Computed values

Au2InSn (space group P-6m2, No. 187) (3 + 3 superlattice) was studied in PET-OMAD-S (machine-learned potential), where its cell volume per atom equals 22.2 Å3/atom. KNaCu2Se2 (space group P-3m1) was studied in DFT-r2SCAN, where its single-crystal elastic constant C33 equals 42.19 GPa, its single-crystal elastic constant C44 equals 16.85 GPa, its max. Γ phonon freq. (computed cell) equals 194.3 cm-1, its νH equals 0.251, its polycrystalline P-wave velocity equals 4.123 km s⁻¹ and its transverse wave speed cT in a polycrystalline solid equals 2.376 km s⁻¹. Zr2CuRh (space group Cmmm, No. 65) (1 + 1 superlattice) was studied in DFT-PBEsol, where its cell volume per atom equals 17.0 Å3/atom. Within DFT-PBEsol, YNiPtB2C (space group Cmme, No. 67) (1 + 1 superlattice) is found to have an enthalpy of formation of -0.61 eV per atom. Within DFT-HSE06, MnFeCo2Si2 (space group Pmc21, No. 26) (1 + 1 superlattice) is found to have a calculated VBM–CBM gap of 0.00 eV. La2AgAuO4 (space group P-1, No. 2) (1 + 1 superlattice) was studied in DFT-HSE06, where its crystal density equals 7.331 g/cm^3, its average nearest-neighbor distance ⟨dNN⟩ equals 2.224 Å, its cell length a equals 3.851 Å, its lattice constant b equals 4.440 Å, its c equals 8.577 Å and its mean interatomic distance between gold and its 2 nearest neighbouring atoms equals 2.020 Å. MnOF2 (space group P4/mmm, No. 123) was studied in SCAN+rVV10 (remark: doubtful: it includes the strain energy of another functional's geometry), where its enthalpy of formation equals -2.23 eV per atom. Pt6AgAu (space group P4/mmm, No. 123) (1 + 1 superlattice) was studied in DFT-r2SCAN, where its near-Fermi-level density of states (DOS, window half-width ≈ 0.4 eV) equals 0.888 states/eV per atom. Within DFT-r2SCAN, ordered FrZn0.5Cd0.5As (space group P-6m2, No. 187) (2 + 2 superlattice) is found to have a cell volume per atom of 34.3 Å3/atom. Within DFT-PBEsol, ZrTaV4 (space group Pmma) (2 + 2 superlattice) is found to have a ΘD (elastic) of 222.0 K. Within AM05, delafossite CuGaO2 (space group R-3m) is found to have a CBM effective mass of 0.47 m0. Within r2SCAN+D3(BJ), CaCu2Sn2 (space group C2/m, No. 12) is found to have an enthalpy of formation of -0.35 eV per atom. Within DFT-PBEsol, Ag2CuNi (space group Cmmm) (1 + 1 superlattice) is found to have a mean interatomic distance between nickel and its 11 nearest neighbouring atoms of 2.642 Å. NbAlCo4 (space group F-43m, No. 216) (1 + 1 superlattice) was studied in RPA@PBEsol (remark: doubtful: it includes the strain energy of another functional's geometry), where its enthalpy of formation equals -0.14 eV per atom. LaSc3As2P2 (space group Cmm2) (2 + 2 superlattice) was studied in BEEF-vdW (remark: doubtful: it includes the strain energy of another functional's geometry), where its enthalpy of formation equals -1.39 eV per atom. Hf2ZrSnS7Te (space group Pm) (2 + 2 superlattice) was studied in r2SCAN+D3(BJ), where its enthalpy of formation equals -1.42 eV per atom. ordered Hf2In0.5Ga0.5 (space group C2/m, No. 12) was studied in BEEF-vdW, where its near-Fermi-level density of states (DOS, window half-width ≈ 0.4 eV) equals 0.517 states/eV per atom. KInS2 (space group C2, No. 5) was studied in DFT-PBEsol, where its cell volume per atom equals 34.0 Å3/atom. Experimentally, KInS2 (C2/c) has a volume of 27.91 Å³/atom (diffraction). Within HSE06+D3(BJ), a nanosheet of Co2AsTe2 (two layers, parallel, Te over Co) is found to have a near-Fermi-level density of states (DOS, window half-width ≈ 0.2 eV) of 0.168 states/eV per atom. Within optB88-vdW, germanium(IV) sulfide (GeS2) (space group I-42d, No. 122) (remark: doubtful: it relaxed to a cell whose proportions differ from the given one's by over 8%) is found to have a G_VRH of 16.84 GPa, a VRH-averaged elastic modulus E of 41.11 GPa, a single-crystal elastic constant C11 of 42.07 GPa, a single-crystal elastic constant C12 of 2.94 GPa, a single-crystal elastic constant C13 of 26.93 GPa and a single-crystal elastic constant C33 of 50.12 GPa. In the lab, GeS2 (amorphous) shows a shear modulus of 8.9 GPa and a Young's modulus of 20 GPa. Within r2SCAN+rVV10, Fe2Pt2NiAuCu2 (space group P-4m2) (1 + 1 superlattice) is found to have a magnetization M of 0.99 Bohr magnetons per atom. β-dimagnesium silicide was studied in DFT-PBEsol, where its cell volume per atom equals 21.1 Å3/atom. Experimentally, it has a volume of 21.22 Å³/atom (diffraction). LiNbO3-type zinc metagermanate was studied in DFT-PBEsol, where its cell volume per atom equals 9.6 Å3/atom. Within DFT-PBEsol, Cr4In (space group I4/m, No. 87) (remark: not the ground state; doubtful) is found to have a cell volume per atom of 12.8 Å3/atom.